DFT (r2SCAN) run on Ag1 Bi1 P2 Se6 (space group P312) finished: atomic volume = 28.2 Å³/atom [lab value: Ag1 Bi1 P2 Se6 (R-3): volume = 25.30 Å³/atom (293 K, diffraction)]
DFT (r2SCAN) run on strontium metaborate (SrB2O4) (space group Aea2) finished: atomic volume = 12.3 Å³/atom [lab value: SrB2O4 (Pbcn): volume = 12.26 Å³/atom (293 K, diffraction)]
r2SCAN+U run on Nb1 O4 Ti1 (space group C2/m) finished: atomic volume = 11.1 Å³/atom
hybrid DFT (HSE06) run on Ag2 Au1 Rh1 S4 (space group Pbam) finished: atomic volume = 19.9 Å³/atom
r2SCAN+rVV10 run on B1 Li6 O8 P3 (space group Imm2) finished: atomic volume = 10.8 Å³/atom
DFT (r2SCAN) run on WC (space group Fm-3m) finished: atomic volume = 10.4 Å³/atom [lab value: WC (P-6m2): volume = 10.32 Å³/atom (diffraction)]
DFT (r2SCAN) run on U3O8 (space group P-62m) finished: atomic volume = 15.1 Å³/atom [lab value: U3O8 (C222): volume = 15.08 Å³/atom (diffraction)]
r2SCAN+U run on F6 Fe1 Rb1 (space group R-3) finished: atomic volume = 14.8 Å³/atom